The (10-17) face of α-NaO2V was studied in DFT-r2SCAN, where its surface energy equals 1.1 J/m².

LiCu3S3 (R-3) was studied in DFT-r2SCAN, where its volume equals 16 Å³ per atom.

The (210) face of HfPtSi (Pnma, no. 62) was studied in DFT-PBEsol, where its work function equals 4.5 eV.

α-zinc diphosphide was studied in DFT-r2SCAN, where its shear modulus equals 48 GPa and its Young's modulus equals 118 GPa. Experiment gives it a shear modulus of 39.3 GPa (single crystal, ultrasonic velocities).

BeMgP4Si2 (I-4, no. 82) was studied in DFT-r2SCAN, where its computed band gap equals 1.6 eV.

The (111) surface of BaPd2PbAs (P4/nmm) was studied in DFT-r2SCAN, where its work function equals 3.5 eV.

The (11-2) surface of Sr2GeS4 (P21/m) was studied in DFT-r2SCAN, where its surface energy equals 0.4 J/m².

Within DFT-PBEsol, As3Sc10Te3 (P-62m, no. 189) is found to have a bulk modulus of 87 GPa.

Within DFT-r2SCAN, hexagonal palladium monotelluride is found to have a shear modulus of 19 GPa and a Young's modulus of 54 GPa.

Ti5WRe4 (R-3m) was studied in DFT-r2SCAN, where its bulk modulus equals 230 GPa.

Within r2SCAN+rVV10, CuPSnTe (R3m, no. 160) is found to have a magnetic moment of 0.0 μB per atom.

Ge2Sc7Te2 (Imm2, no. 44) was studied in DFT-r2SCAN, where its magnetic moment equals 0.0 μB per atom.

AlCuHg2S4 (I-4, no. 82) was studied in DFT-r2SCAN, where its electronic permittivity by r2SCAN equals 8.17.

The (010) face of Mg2PtSc (Cmcm, no. 63) was studied in DFT-r2SCAN, where its work function equals 3.1 eV.

La3Ni6Zn5 (Immm, no. 71) was studied in DFT-r2SCAN, where its shear modulus equals 25 GPa and its Young's modulus equals 70 GPa.

Within DFT-r2SCAN, B6Nb5 (Cmmm, no. 65) is found to have an elongation of the equilibrium shape of 1.02, a flatness of the equilibrium shape of 1.047, a mean surface energy of the equilibrium shape of 3.09 J/m², a formation energy of a 5 nm particle of -0.578 eV per atom and a sphericity of the equilibrium shape of 0.95.

Within DFT-r2SCAN, tohdite (Al5HO8) is found to have a formation energy of -3.1 eV per atom.

Within DFT-HSE06, Sb3Te6Y (P21/m, no. 11) is found to have a computed least direct gap of 0.77 eV and a computed band gap with spin-orbit coupling of 0.54 eV.

Ag2CdSe3SiTe (P1, no. 1) was studied in derived from HSE06, and from the study of doping limits (r2SCAN+rVV10, against HSE06's band edges), where its span between the two doping limits equals 0.63 eV.

The (20-1) face of diniobium pentoxide (Nb2O5) (C2/m, no. 12) was studied in DFT-r2SCAN (remark: on (20−1), next to Nb and O), where its barrier to splitting adsorbed H2 in r2SCAN equals 1.09 eV, its barrier to splitting gaseous H2 in r2SCAN equals 1.025 eV, its energy of H2's fragments side by side in r2SCAN equals 0.27 eV and its transition-state energy for splitting H2 in r2SCAN equals 1.03 eV.

Within an estimate of Ce³⁺'s light (r2SCAN+U ΔSCF and a learned potential's force constants), AlLa3O6 (Cmc21, no. 36) is found to have an estimated Stokes shift of Ce³⁺ of 0.53 eV and an estimated width of each of Ce³⁺'s two emission bands at 300 K of 301 meV.

The (110) face of CdCu2SSe3Si (Pmn21, no. 31) was studied in DFT-r2SCAN, where its surface energy equals 0.3 J/m².

Within r2SCAN+rVV10, the (001) face of tetragonal Cl5CsPb2 (I4/mcm, no. 140) is found to have an ionization energy of 5.5 eV.

The (010) face of Hg3S2Se (Cc, no. 9) was studied in DFT-r2SCAN, where its surface energy equals 0.2 J/m².